First-principles data

Cl$_{8}$Hg$_{2}$PdRb$_{2}$ [C2/m, No. 12] / r²SCAN / lattice constant a: 11.55 Å / lattice constant b: 6.845 Å / lattice constant c: 9.898 Å / density: 4.328 g/cm³ / mean distance to the nearest neighbour: 2.489 Å / β of the conventional cell: 109.4 ° [measured: a = 11.462 Å (on the paper's own axes)]
Bi$_{2}$CaO$_{6}$Pd [R3, No. 146] / GGA-PBEsol / energy of formation: -1.4 eV per atom
monoclinic As$_{2}$Co / HSE / calculated band gap: 0.3 eV [measured: band gap 0.35 eV (thermal gap, approximate)]
BrI$_{3}$Sn [P2$_{1}$, No. 4] / HSE06+D3(BJ) / calculated band gap: 2.8 eV
Ti3NbCN3 [Pmm2], on the lattice of Ti3VCN3 / GGA-PBEsol / resistivity at 300 K: 15 μΩ cm
HfSe$_{3}$TeV [P3m1, No. 156], with the lattice vectors of HfSnSe$_{3}$Te / rVV10 / net moment: 0.2 μB per atom
AlBa$_{2}$Mg$_{3}$ [R$\bar{3}$m, No. 166] / GGA-PBEsol / lattice constant a: 6.335 Å / lattice constant c: 15.63 Å / density: 3.436 g/cm³ / mean distance to the nearest neighbour: 3.342 Å
O$_{6}$Sc$_{2}$Sr$_{3}$ [I4/mmm, No. 139], (001) biaxial strain, ε = +2.4% / r²SCAN / lowest optical phonon at the zone centre (negative if imaginary): 53.64 cm⁻¹ / mean electronic relative permittivity: 3.712 / long-wavelength refractive index (mean over directions): 1.927 / birefringence (extraordinary less ordinary index): -0.004
Hf3ZrTi2Au3Cu3 [Cmm2], +2.4% uniaxial strain along [001] / HISS / volume: 17 Å³ per atom
SnSb2Te4 [R-3m], -2.4% biaxial strain in the (0001) plane / r2SCAN+rVV10 / volume: 32 Å³ per atom [measured: unstrained SnSb2Te4 (R-3m): volume 31.94 Å³/atom (diffraction)]
Pb$_{5}$SnTe$_{6}$ [P$\bar{3}$m1, No. 164] / GGA-PBEsol (remark: doubtful) / hole mass (harmonic mean over directions): 0.092 m_e
CaNiMnGe2 [I-4m2] / mBEEF (remark: doubtful: it includes the strain energy of another functional's geometry) / energy of formation: -0.5 eV per atom
LaPdSb [F$\bar{4}$3m, No. 216] / WC / mean electron mass: 0.43 electron masses
ordered HgSe$_{0.5}$S$_{0.5}$ [P$\bar{4}$m2, No. 115] / GGA-PBEsol / density: 7.809 g/cm³ / mean distance to the nearest neighbour: 2.584 Å / mean distance from Se to its 4 nearest neighbours: 2.650 Å / mean distance from S to its 4 nearest neighbours: 2.563 Å
Mo2C [P-3m1] / r²SCAN / volume: 12 Å³ per atom
rocksalt AlN / PET-OMAD-S (machine-learned potential) / shear modulus (Hill average): 222.2 GPa / Young's modulus (Hill average): 515.2 GPa / elastic constant C11: 441.1 GPa / elastic constant C12: 157.6 GPa / elastic constant C44: 300.2 GPa / Poisson's ratio (Hill average): 0.159 [measured: AlN (P63mc): shear modulus 137 GPa (ceramic, 298 K, hot-pressed); AlN (hexagonal, P63mc): Poisson's ratio 0.25 (ceramic); AlN (phase not stated): Young's modulus 320 GPa (298 K, sintered engineering ceramic, bending)]
GaInS$_{2}$Se [Cmc2$_{1}$, No. 36], under uniaxial strain of -1.5% in the [010] direction / rVV10 / lowest optical phonon at the zone centre (negative if imaginary): 37.97 cm⁻¹
ordered In$_{0.2}$Ga$_{0.4}$Al$_{0.4}$P [I$\bar{4}$m2, No. 119] / r²SCAN / mean electron mass: 0.31 electron masses
ordered HfIn$_{0.5}$Ga$_{0.5}$ [P4/mmm, No. 123] / HSE / elastic constant C33: 183.7 GPa / elastic constant C44: 79.80 GPa / Poisson's ratio (Hill average): 0.263 / longitudinal speed of sound in a polycrystal: 4.123 km/s / transverse speed of sound in a polycrystal: 2.337 km/s / elastic Debye temperature: 285.6 K
Sc2Te [I4/mmm] / PET-OMat-S (machine-learned potential) / lowest optical phonon at the zone centre (negative if imaginary): 82.20 cm⁻¹
AsTi$_{2}$ [P$\bar{6}$2m, No. 189] / BEEF-vdW / volume: 16 Å³ per atom
Al$_{2}$InS$_{3}$ [C2/m, No. 12] / r2SCAN+D4 / mean electron mass: 0.65 electron masses
In4NAs2P [P3m1] / BEEF-vdW / energy of formation: 0.0 eV per atom
wolframite-type MgWO4 [P2/c], -0.8% biaxial strain in the (001) plane / PET-OMAD-S (machine-learned potential) / energy relative to the unstrained cell: 1.115 meV/atom / mean in-plane stress, positive in tension: -2.058 GPa